At the PBE level, BaRu2Si2 (I4/mmm) shows a volume of 20.8 A^3/atom.

At the r2SCAN level, VRbB2O6 (Pmn2_1, orthorhombic) shows a density of 3.17 g/cm3 and a cohesive energy E_c of 6.02 eV/atom.

At the r²SCAN+rVV10 level, a (110)-oriented surface of thorium iridium silicide (ThIrSi3) (I4mm, tetragonal) shows a specific surface energy of 1.71 J m⁻².

At the r2SCAN level, a (001)-oriented surface of Pd-Pt-Ga compound Pd2Pt3Ga (Cm, monoclinic) shows a specific surface energy of 1.32 J m⁻².

According to PBEsol, HfO2: monoclinic HfO2 with 1 O and 4 H added, in charge state +2, structure 11b2b1 has an energy difference ΔE with respect to the starting configuration of 0.14 eV.

According to PBE, MoC on 1.8 nm HfO2 and 0.7 nm SiO2, oxygen plane with 2 N, contact plane with 4 Al has an ideal work of adhesion of 5.10 J m⁻².

At the r²SCAN+rVV10 level, CdI2-type SnSe2 shows a formation enthalpy of -0.44 eV/atom. In experiments on it, the formation enthalpy is -120 kJ/mol (298 K, thermochemical tables).

At the r²SCAN+rVV10 level, Ba2TeF2 (P-3m1, trigonal) shows a density of 5.13 g/cm3 and a cohesive energy E_c of 5.02 eV/atom.

According to r2SCAN, Ge: germanium with 1 B and 1 N added, and 3 Ge removed, in charge state −1, structure e9499f has an energy difference ΔE with respect to the starting configuration of -0.85 eV.

According to r²SCAN+rVV10, lutetium bismuth oxide (LuBiO4) (R-3m, rhombohedral) (spin-unpolarized) has a density of 10.26 g/cm3 and a cohesive energy E_c of 5.27 eV/atom.

At the HSE06+D3 level, YSeF (Pmmn) shows a calculated energy gap of 2.88 eV.

At the r²SCAN+rVV10 level, potassium sodium oxide (KNaO) (P4/nmm, tetragonal) shows a volume of 15.9 A^3/atom.